DFT results

[r²SCAN+rVV10] BiSbTeSe2 (R3m, #160): bulk modulus = 34 GPa; vs observed: BiSbTeSe2 (alloy, R-3m): bulk modulus = 46.5 GPa (high-pressure X-ray diffraction)
[r²SCAN] Ba3Gd2O7(110) slab (I4/mmm, #139): work function = 4.20 eV
[r²SCAN] HfNb2C2 (C2/c), (11-1) surface: work function = 3.29 eV
[r²SCAN] WSi(201) slab (P213, #198): surface energy = 2.57 J/m2
[HSE] BiAl(BO3)2 (C2, #5): calculated band gap = 5.55 eV
[r²SCAN+rVV10] AgVAs2S6 (P1, #1): shear modulus = 18 GPa, Young's modulus = 46 GPa
[r²SCAN] CrOs3 (P63/mmc): volume = 13.5 Å³/atom
[r²SCAN] Ti2Al (P63/mmc, #194): mass that the first step takes up as H2 = 0.41 %
[r²SCAN] ScMn3Rh3P4 (P-6m2, #187): bulk modulus = 140 GPa
[r²SCAN] HfZnGe2 (P4/nmm, #129): density = 9.56 g/cm³, energy above competing phases = 6 meV/atom, cohesive energy = 4.25 eV/atom, states at Fermi level = 0.15 per eV per atom
[r²SCAN] ScCo3B2 (P6/mmm): formation energy = -0.46 eV/atom
[r²SCAN+rVV10] MgCd2O3 (Imm2, #44): bulk modulus = 115 GPa